MgAu4P2 (P42/mnm) by GGA-PBEsol → atomic volume 18.0 Å^3/atom
AlInN2 (P3m1) by GGA-PBEsol → atomic volume 12.9 Å^3/atom
In2Ba3P4 (C2/c) by SevenNet-0 (machine-learned potential) → atomic volume 31.1 Å^3/atom
TaKSe2 (P63/mmc) by revPBE0 → atomic volume 22.7 Å^3/atom
AlIn3GaN5 (R3m) by r2SCAN-L → atomic volume 13.8 Å^3/atom
Pd9MnTa2 (P4/mmm) by GGA-PBEsol → atomic volume 14.8 Å^3/atom
CsCl-type calcium monotelluride, under 1 GPa pressure by DFT-LDA → atomic volume 27.1 Å^3/atom; vs measured: CaTe (Fm-3m) at ambient pressure: volume = 31.93 Å³/atom (diffraction)
HoNaRbKF6 (P42/mmc) by SevenNet-l3i5 (machine-learned potential) → atomic volume 18.0 Å^3/atom